Computed values

| compound | symmetry | case | method | remark | result | measured |
|---|---|---|---|---|---|---|
| Ni8B3C | P422 | +1.2% biaxial strain in the (110) plane | DFT (PBEsol) | - | density of states N(E) averaged over approximately EF ± 0.4 eV 0.629 states/eV per atom; energy difference ΔE with respect to the unstrained lattice 3.391 meV per atom; average in-plane stress (tensile positive) 5.309 GPa | - |
| C6H2Cl2N2O | P212121 | - | rVV10 | - | Hill shear modulus 5.11 GPa; aggregate Young's modulus Y (VRH) 13.63 GPa; isotropic Poisson ratio (VRH) 0.333 | - |
| AlB2-type PuB2 | P6/mmm | +2% uniaxial strain along [0001] | DFT (PBEsol) | not the ground state | net magnetic moment μ 1.29 μ_B/atom | - |
| VNb2CN2 | P-3m1 | on the lattice of TaNb2CN2 | LDA (VWN) | - | net magnetic moment μ 0.00 μ_B/atom | - |
| CH2ClI | Pna21 | +1% biaxial strain in the (001) plane | PET-OMat-S+D3(BJ) (machine-learned potential) | - | volume 19.5 A^3/atom | unstrained CH2ClI (Pna21): volume 20.71 Å³/atom (180 K, diffraction) |
| PdPt4 | C2/m | -1% uniaxial strain along [010] | r2SCAN meta-GGA | - | volume 15.2 A^3/atom | - |
| marcasite-type IrN2 | - | - | TPSS | doubtful: it includes the strain energy of another functional's geometry | enthalpy of formation 0.54 eV/atom | - |
| C26H10F2N4S2 | P-1 | at 1 GPa | rVV10 | doubtful | harmonic mean of the directional hole effective masses 1.611 m0 | - |
| CN | P63mc | - | PET-OMAD-S (machine-learned potential) | - | volume 5.5 A^3/atom | - |
| LaAuS2 | Pnnm | - | vdW-DF | - | enthalpy of formation -1.57 eV/atom | - |
| Pb3CdSe4 | Amm2 | at 1 GPa | GW (G0W0 from HSE06) | - | calculated bandgap 0.90 eV | - |
| MgS | Cmcm | - | DD-RSH-CAM | - | calculated bandgap 4.70 eV | - |
| B19 TiPd | - | -0.5% uniaxial strain along [001] | HSE06 hybrid DFT | - | volume 15.3 A^3/atom | unstrained TiPd (Pm-3m): volume 16.08 Å³/atom (diffraction) |
| MnAu6Cd | C2/m | - | r2SCAN meta-GGA | - | net magnetic moment μ 0.55 μ_B/atom | - |
| ZnBAsO5 | P3121 | - | HSE06 hybrid DFT | - | enthalpy of formation -1.65 eV/atom | - |
| TaSiC2 | P3m1 | -0.8% biaxial strain in the (0001) plane | PET-MAD-S 1.6 (machine-learned potential) | - | volume 12.1 A^3/atom | - |